crystal, symmetry, method, remark, result, expt.
FeMoF₇, Imma, r2SCAN+U, -, maximum atomic magnetic moment μ_max 4.07 μ_B; μ_0M_s 0.00 T; energy advantage of parallel spin alignment over the best alternative arrangement -57 meV per magnetic atom, -
Gd₃Y₅O₁₂, P1, r²SCAN, -, average volume per atom 15.2 Å3/atom, -
In2SiS5, P1, r2SCAN+rVV10, -, enthalpy of formation -0.71 eV per atom, -
CuNi₄Se₅, P2₁/m, r2SCAN+rVV10, the magnetic order is undecided, net spin moment 0.02 μB per atom, -
WSi₂O₇, P2₁, r2SCAN+rVV10, -, calculated Eg^dir 2.53 eV, -
Sn₂MoO₆, Cc, r2SCAN+U, not an altermagnet, degree of spin polarisation of a current flowing in the best direction 0.00 %; maximum altermagnetic splitting ΔE_max 0.00 eV; mean altermagnetic band splitting 0.000 eV, -
LaP₂O₆F, P1̄, r2SCAN+rVV10, -, mass per unit volume 3.97 g/cm3; atomization energy per atom 5.90 eV per atom, -
La₂YCuO₅, P3̄m1, r²SCAN, -, enthalpy of formation -3.19 eV per atom, -
Ti₅Ge₃, P6₃/mcm, r²SCAN, -, average volume per atom 16.0 Å3/atom, volume = 16.06 Å³/atom (diffraction)
Cu₃CdMnSbO₆, C2, r2SCAN+U, -, enthalpy of formation -1.30 eV per atom, -
CaSc2O4, C2/m, HSE, -, calculated energy band gap 3.31 eV, -
Ti₃Cr₃SnGeSi, P6̄, r²SCAN, -, enthalpy of formation -0.37 eV per atom, -
rhombohedral Sb, R3̄m, r2SCAN+D4, -, net spin moment 0.00 μB per atom, -
Ag₃NiNbO₅, P1̄, r2SCAN+U, the magnetic order is undecided, maximum atomic magnetic moment μ_max 1.68 μ_B; μ_0M_s 0.09 T; energy advantage of parallel spin alignment over the best alternative arrangement -2 meV per magnetic atom, -
InAlSnO5, P-1, r2SCAN+rVV10, -, average volume per atom 12.2 Å3/atom, -
ZnMn₃O₄, I4̄2m, r2SCAN+U, -, shear modulus 29 GPa; tensile modulus 80 GPa, -
MoGe₃P₅, P2₁/m, r2SCAN+rVV10, -, mass per unit volume 4.34 g/cm3; energy relative to competing phases 118 meV per atom; atomization energy per atom 4.10 eV per atom; N(EF) 0.07 per eV per atom, -
scrutinyite (PbO₂), -, r²SCAN, -, mass per unit volume 9.66 g/cm3; energy relative to competing phases -44 meV per atom; atomization energy per atom 3.80 eV per atom; N(EF) 0.02 per eV per atom, "density = 9.8 g/cm³ (α, columbite, X-ray density); PbO2 (P42/mnm): cohesive energy = 970.7 kJ/mol (298 K)"
Ga₂Te₃, Cc, r2SCAN+rVV10, -, calculated Eg^dir 1.10 eV, -
Ca2TiF6, I4/mmm, r2SCAN+U, the magnetic order is undecided, net spin moment 0.22 μB per atom, -
Fe₂TiO₅, Pc, r2SCAN+U, -, enthalpy of formation -2.24 eV per atom, "Fe2TiO5 (pseudobrookite, Cmcm): formation enthalpy = -1753.5 kJ/mol (298 K)"
Zr₅O₃, C2/c, r²SCAN, -, net spin moment 0.00 μB per atom, -
TaNiSn, F4̄3m, r²SCAN, -, B0 166 GPa, -
Hg₆Ti₂VS₆, R3̄, r²SCAN, -, mass per unit volume 7.52 g/cm3; atomization energy per atom 3.10 eV per atom; N(EF) 0.42 per eV per atom, -